Computed values

With DFT-LDA, we obtain for Br (space group I4/mmm) a volume of 26 Å³ per atom. In the lab, Br (Cmce) shows a volume of 32.25 Å³/atom (80 K, diffraction). Calculations on tetragonal Sr3HfSnO7 (strontium hafnium tin oxide) (space group I4mm) with G0W0+BSE yield a refractive index at 589 nm with excitons of 2.030. Calculations on orthorhombic CuCd2GaSe4 (copper cadmium gallium selenide) (space group Pmn2_1) with M11 yield an onset of strong absorption (10 per μm) of 6.324 eV, a reflectance at 589 nm of 12.01 %, a refractive index at 589 nm of 2.060, a refractive index at 193 nm of 2.692 and an extinction coefficient at 193 nm of 0.222. Calculations on Ga4NPAs2 (space group P-4m2) with GGA-PBEsol yield a volume of 19 Å³ per atom.